Calculated properties

formula & space group & case & measured & method & remark & result \\
\hline
Ga2Ru & I4/mmm & - & Ga2Ru (Fddd): formation enthalpy = -123 kJ/mol (give or take 0.017, by direct synthesis calorimetry) & DFT-r2SCAN & - & enthalpy of formation -0.37 eV/atom \\
ordered AgGaS0.5Te1.5 & C2 & P = 1.5 GPa & - & DFT-HSE06 & - & average volume per atom 27.5 Å³/atom \\
NbYS4 & P2/c & - & - & DFT-PBEsol & - & m_e* 1.18 m₀ \\
RbPCl3F & P1 & - & - & DFT-r2SCAN & doubtful & hole conductivity effective mass (directional harmonic mean) 2.350 m₀ \\
ordered Hg0.5Zn0.5Te0.25S0.75 & Cm & - & - & SevenNet-0 (machine-learned potential) & - & lowest optical-branch frequency at the BZ center (negative for an imaginary mode) 27.67 cm^-1 \\
Pd2CuAl3 & P-3m1 & - & - & MACE-MPA-0 (machine-learned potential) & - & enthalpy of formation -0.66 eV/atom \\
ordered Zr0.75Ti0.25S2 & R-3m & - & - & SevenNet-0 (machine-learned potential) & - & average volume per atom 22.9 Å³/atom \\
lithium tellurite & P321 & - & - & DD-r2SCANH & - & calculated E_gap 5.23 eV \\
In3Ga2As2Bi3 & R3m & - & - & HISS & - & calculated E_gap 0.00 eV \\
In5N4P & R3m & - & - & DFT (LDA) & - & electronic density of states near the Fermi level (within about 0.2 eV) 0.065 states/eV per atom \\
Ca6SnS8 & Fm-3m & - & - & DFT-PBEsol & - & elastic stiffness c44 28.15 GPa; VRH Poisson's ratio 0.234; polycrystalline longitudinal sound velocity 5.843 km s⁻¹; S-wave velocity of the polycrystalline material 3.443 km s⁻¹; elastic Debye temperature θ_D 396.2 K \\
Ga4P3N & P6_3mc & - & - & DFT-HSE06 & - & calculated E_gap 1.30 eV \\
MoPt2Au2 & P-3m1 & - & - & EAM (force field) & without LO-TO splitting & top zone-centre optical mode 189 cm^-1 \\
GaAl4N2P3 & I-4m2 & - & - & vdW-DF2 & doubtful: the gap is so narrow that the bands may be inverted & m_e* 0.14 m₀ \\
ordered Sc0.5Al0.5N & P-4m2 & P = 4 GPa & - & DFT-PBEsol & without LO-TO splitting & top zone-centre optical mode 672 cm^-1 \\
Ru2GaP & P4/mmm & - & - & rev-vdW-DF2 & - & electronic density of states near the Fermi level (within about 0.2 eV) 0.210 states/eV per atom; Fermi-surface average of v_F 7.622 10⁵ m/s \\